LiSi2N3 (space group Cc) / r²SCAN / shear modulus: 128 GPa / Young's modulus: 311 GPa
Bi1 Cr2 Si1 (space group No. 129) / r2SCAN+rVV10 / largest atomic moment: 3.20 μB / magnetisation: 0.07 T / size of the spin polarisation at Fermi level: 10 %
Al3 Fe2 Ru1 (space group No. 123), double counting: fixed, bands: r2scan, kelvin: 600 / r2SCAN+DMFT at 600 K with a fixed double counting, paramagnetic / paramagnet's gap by DMFT: 0.0 eV / paramagnet's largest lasting local moment along one axis by DMFT: 0.88 μB / largest instantaneous local moment along one axis by DMFT: 1.83 μB
Hf3 O1(21-31) (space group No. 167) / r²SCAN / surface energy: 2.18 J/m²
monoclinic cobalt monogermanide, no spin / r²SCAN / volume: 13.0 Å³ per atom
Fe3 K2 O4 (space group No. 72) / r2SCAN+U / energy of formation: -1.45 eV per atom
Co1 La2 O6 Sr1 (space group No. 65) / r2SCAN+U / volume: 15.7 Å³ per atom
B1 In4 (space group No. 123) / r²SCAN / density: 6.73 g/cm³ / cohesive energy: 3.03 eV/atom / states at Fermi level: 0.37 per eV per atom
As1 Fe1 O6 Y1 (space group No. 2) / r2SCAN+U+rVV10 / density: 4.98 g/cm³ / energy above competing phases: 70 meV/atom
Ti5Si2O (space group C2/c) / r²SCAN / net moment: 0.00 μB per atom
MnGeN2 (space group Pna21) / r²SCAN / theoretical band gap: 1.63 eV [experiment: band gap = 2.5 eV (powder, diffuse reflectance)]
titanium(II) oxide (TiO) (space group No. 189) / r2SCAN+U / net moment: 0.00 μB per atom
Li5AsO (space group Ama2) / r2SCAN+rVV10 / net moment: 0.00 μB per atom
Ba3 Fe1 N5 W1 (space group No. 36) / r²SCAN / volume: 18.8 Å³ per atom
TeF6 (space group Pnma) / r2SCAN+rVV10 / shear modulus: 9 GPa / Young's modulus: 23 GPa
SrCaFeRuO6 (space group P21) / r²SCAN / net moment: 0.00 μB per atom
Sr3CaH6F2 (space group Pm) / r²SCAN / volume: 14.3 Å³ per atom
NO2 (space group R-3) / rev-vdW-DF2 / density: 1.99 g/cm³ / energy above competing phases: 122 meV/atom [experiment: NO2 (solid, Im-3): density = 1.979 g/cm³ (78 K)]
Si3 Ti1 W4(111) (space group No. 140) / r²SCAN / surface energy: 2.51 J/m²
V2SiSe5 (space group P-1) / r2SCAN+rVV10 / density: 4.76 g/cm³ / energy above competing phases: 46 meV/atom / cohesive energy: 4.30 eV/atom / states at Fermi level: 0.19 per eV per atom
Al1 Li1 Pt2(10-2) (space group No. 4) / r²SCAN / work function: 4.34 eV
MoAl5 (space group P6322), (11-20) surface / r²SCAN / work function: 4.23 eV
Co3 Fe2 Si1 (space group No. 164) / r²SCAN / energy of formation: -0.34 eV per atom
Nb3 Te4 V2 (space group No. 8) / r²SCAN / net moment: 0.00 μB per atom
O2 Pb1 Zr3 (space group No. 12) / r2SCAN+rVV10 / volume: 17.6 Å³ per atom
B3 Nb5 (space group No. 26) / r²SCAN / volume: 13.1 Å³ per atom
Y3Rh2Ge (space group C2/c) / r²SCAN / net moment: 0.00 μB per atom
Cr5 La5 O14 (space group No. 26) / r2SCAN+U / bulk modulus: 174 GPa
Co3 Cu1 Ni4(001) (space group No. 123) / r²SCAN / surface energy: 2.05 J/m²
ThC (space group C2/m), (131) surface / r²SCAN / surface energy: 0.99 J/m²
tungsten(IV) sulfide (WS2) (space group No. 62) / r²SCAN / density: 7.08 g/cm³ / energy above competing phases: 174 meV/atom / cohesive energy: 5.35 eV/atom / states at Fermi level: 0.35 per eV per atom [experiment: WS2 (C7, P63/mmc): density = 7.5 g/cm³; WS2 (P63/mmc): cohesive energy = 5.78 eV per atom]
chlorine(V) fluoride (ClF5) (space group No. 79), (120) facet / r²SCAN / surface energy: 0.01 J/m²